First-principles data

DFT-LDA run on ZrSnHf2Si2O12 [C2], -3% uniaxial strain along [010] finished: energy relative to the unstrained cell = 2.232 meV/atom, uniaxial stress, positive in tension = -1.109 GPa
PET-OMAD-S (machine-learned potential) run on Mg3Zn3S5Se [P3m1] finished: lowest optical phonon at the zone centre (negative if imaginary) = 13.27 cm⁻¹
GW (G0W0 from PBE) run on InGa2N3 [No. 119], biaxially strained by -2% in the (001) plane finished: calculated band gap = 1.47 eV
DFT (PBE) run on WTeO6, two-dimensional crystal finished: calculated band gap = 0.00 eV
r2SCAN meta-GGA run on NaBBr4 [No. 63] (remark: doubtful: it includes the strain energy of another functional's geometry) finished: energy of formation = -1.07 eV per atom
DFT (PBE) run on PbCdSe2 [P3m1] finished: volume = 34.5 Å³ per atom
DFT (PBEsol) run on PbSiGe2 [P-4m2], P-4m2 order finished: lattice constant a = 4.146 Å, lattice constant c = 6.025 Å, density = 6.103 g/cm³, mean distance to the nearest neighbour = 2.509 Å
WC run on PtCoSi2 [No. 31] finished: volume = 13.3 Å³ per atom
MEAM (force field) run on CrFeNi2 [Pmmm], -1.6% biaxial strain in the (001) plane finished: energy relative to the unstrained cell = 5.378 meV/atom, mean in-plane stress, positive in tension = -4.735 GPa
GFN1-xTB (tight binding) run on GaAs [No. 194], P = 12 GPa finished: volume = 17.2 Å³ per atom [experiment: GaAs (F-43m) at ambient pressure: volume 22.59 Å³/atom (diffraction)]
DFT (PBE) run on Pb6SSe5 [No. 8] finished: mean electron mass = 0.24 electron masses
DFT (PBEsol) run on In6Se5S, sheet, +2% uniaxial strain along a shortest lattice vector finished: energy relative to the unstrained cell = 2.100 meV/atom, uniaxial stress, positive in tension = 0.970 N/m